DFT results

r²SCAN gives AgAsO3 (C2/m) a volume of 12.2 Å³/atom. In experiments on AgAsO3 (Pca21), the volume is 13.57 Å³/atom (diffraction).

r²SCAN predicts that tetragonal indium neptunium oxide In$_2$NpO$_6$ (P4$_2$/mnm) has a volume of 13.4 Å³/atom.

r2SCAN+U predicts that trigonal rubidium thallium plutonium fluoride RbTlPuF$_6$ (P$\bar{3}$1c) has a volume of 20.8 Å³/atom.

r²SCAN gives BaAu(SeO3)2 (C2/c) a volume of 17.9 Å³/atom.

r²SCAN gives monoclinic rubidium calcium beryllium sulfide Rb$_2$CaBe$_2$S$_4$ (C2/m) a volume of 22.8 Å³/atom.

r²SCAN predicts that ScHf2NiCu2Al3 (Amm2) has a volume of 16.0 Å³/atom.

r2SCAN+rVV10 predicts that orthorhombic Np$_2$OF$_8$ (Immm) has a volume of 17.4 Å³/atom.

r²SCAN gives Sr2AgBiO6 (P21/c) a volume of 15.0 Å³/atom.

r²SCAN predicts that tetragonal tantalum tungsten silicide TaW$_4$Si$_{10}$ (I4/mmm) has a volume of 13.6 Å³/atom.

r²SCAN predicts that Y4CuSe3 (Cmmm) has a volume of 23.9 Å³/atom.

r²SCAN predicts that tetragonal strontium nickel palladium phosphide SrNiPdP$_2$ (I$\bar{4}$m2) has a volume of 16.5 Å³/atom.

r²SCAN predicts that monoclinic Sc-Co-Bi compound Sc$_4$CoBi (C2/c) has a volume of 22.6 Å³/atom.

r²SCAN predicts that Ba5Sr6 (Immm) has a volume of 63.0 Å³/atom.

r²SCAN gives SrLa2SnO6 (R3) a volume of 15.7 Å³/atom.

r²SCAN gives monoclinic Ba-Au-Zn compound Ba$_7$Au$_4$Zn (Cm) a volume of 41.4 Å³/atom.

r²SCAN gives orthorhombic Ba-Sr-Au compound Ba$_2$SrAu (Cmcm) a volume of 46.1 Å³/atom.

r2SCAN+U+rVV10 predicts that triclinic lithium iron bromide LiFe$_2$Br$_8$ (P$\bar{1}$) has a volume of 30.2 Å³/atom.

r2SCAN+rVV10 predicts that NaP2Po (P21/m) has a volume of 26.1 Å³/atom.

r2SCAN+rVV10 gives monoclinic LaAtCl$_2$ (P2$_1$/m) a volume of 30.2 Å³/atom.

r²SCAN predicts that Ba6Au5As (Immm) has a volume of 31.9 Å³/atom.

r²SCAN predicts that tetragonal Ti-Rh-Zn compound TiRh$_3$Zn$_2$ (P4/mmm) has a volume of 13.7 Å³/atom.

r²SCAN gives orthorhombic Zr$_3$Fe$_4$Ge$_2$Si$_2$ (Immm) a volume of 15.2 Å³/atom.

r²SCAN predicts that Ca2PdGa5 (Cmcm) has a volume of 20.1 Å³/atom.

r²SCAN gives Ca2Ir2Ga3 (C2/m) a volume of 19.5 Å³/atom.